First-principles data

With r2SCAN+rVV10, we obtain for ordered Hf2Ge0.5Si0.5 (space group I422, #97) a volume of 18.7 Å^3/atom.
Calculations on KTaO3 (space group Amm2, #38) with PET-OMAD-S (machine-learned potential) yield a volume of 12.7 Å^3/atom. As measured, KTaO3 (Pm-3m) has a volume of 12.69 Å³/atom (298 K, diffraction).
Calculations on CsAgS (space group P4/nmm, #129) with MACE-MPA-0 (machine-learned potential) yield a volume of 29.5 Å^3/atom.
With WC, we obtain for Li3LuAs2 (space group C2/m, #12) a volume of 16.7 Å^3/atom.
With HSE06, we obtain for PtZn2Cu4 (space group I4/mmm) a volume of 14.4 Å^3/atom.
Calculations on PtSe2Cl6 (space group P-1, #2) with rVV10 yield a volume of 26.7 Å^3/atom.
With HSE06, we obtain for Pd5Pt (space group P4/mmm) a volume of 14.9 Å^3/atom.
With BEEF-vdW, we obtain for MoN (space group P63/mmc, #194) (+0.75% strain applied along the [0001] axis) a volume of 10.2 Å^3/atom. Measurements on unstrained MoN (P63mc) find a volume of 10.01 Å³/atom (diffraction).
With r²SCAN, we obtain for Ba2SbZnN (space group P4/mmm) a volume of 28.6 Å^3/atom.
With PET-OMat-S (machine-learned potential), we obtain for InGaZnO4 (space group R3m, #160) a volume of 12.2 Å^3/atom.
Calculations on Ba4Mg2PtAuSn4 (space group Imm2, #44) with r²SCAN yield a volume of 33.3 Å^3/atom.
With vdW-DF3-opt2, we obtain for GaAlNAs (space group Pmn21, #31) a volume of 15.8 Å^3/atom.
Calculations on Rb3RhF6 (space group R-3, #148) with r²SCAN yield a volume of 18.7 Å^3/atom.
With GGA-PBEsol, we obtain for Ba3HfZrSnO9 (space group P3m1) a volume of 14.3 Å^3/atom.
Calculations on LaNiCuGa (space group R3m, #160) with GGA-PBEsol yield a volume of 18.3 Å^3/atom.
Calculations on Fr3CsBr4I4 (space group Amm2, #38) with HSE06 yield a volume of 56.2 Å^3/atom.
Calculations on MgMn2O3 (space group C2/m, #12) with rigid-ion Morse (force field) (remark: doubtful) yield a volume of 10.5 Å^3/atom.
With r²SCAN, we obtain for Mg3Ga2O6 (space group R3m) (-1.6% biaxial strain in the (0001) plane) a volume of 10.8 Å^3/atom.
With HSE06, we obtain for HfMoN2 (space group Pmmn) a volume of 10.7 Å^3/atom.
Calculations on BaZnInGa2 (space group Imm2, #44) with r²SCAN yield a volume of 23.8 Å^3/atom.
With HISS, we obtain for CeAgGe (space group P63mc, #186) a volume of 23.4 Å^3/atom. Experiment gives it a volume of 22.98 Å³/atom (diffraction).
Calculations on IrNi2InB (space group P4/mmm, #123) with r²SCAN yield a volume of 12.6 Å^3/atom.
With HSE06+D3(BJ), we obtain for Hf2PSe2 (space group R-3m, #166) a volume of 20.7 Å^3/atom.
Calculations on Ba2GaNbO6 (space group Fm-3m, #225) with LDA yield a volume of 12.7 Å^3/atom.
With GGA-PBEsol, we obtain for Be2Hg4TeSe5 (space group Cm, #8) (-1.5% (001) biaxial strain) a volume of 24.4 Å^3/atom.
Calculations on Hf2S (space group P63/mmc, #194) with LDA yield a volume of 18.4 Å^3/atom.
Calculations on Y6AlGaSe4 (space group C2/m) (+0.5% biaxial strain in the (001) plane) with HSE06 yield a volume of 24.9 Å^3/atom.
With r²SCAN, we obtain for CaF2 (space group Fm-3m) a volume of 13.5 Å^3/atom. Experimentally, CaF2 (Fm-3m) has a volume of 13.59 Å³/atom (diffraction).
With HSE06, we obtain for Li2KI3 (space group P-4m2, #115) (at p = 4 GPa) a volume of 29.3 Å^3/atom.
With TM, we obtain for LaEuPo2 (space group P4/mmm, #123) a volume of 35.4 Å^3/atom.
With GGA-PBEsol, we obtain for Hf3N2O3 (space group Cmcm, #63) a volume of 13.8 Å^3/atom.
With MACE-MPA-0 (machine-learned potential), we obtain for Ca3Sc2O6 (space group I4/mmm) a volume of 14.2 Å^3/atom.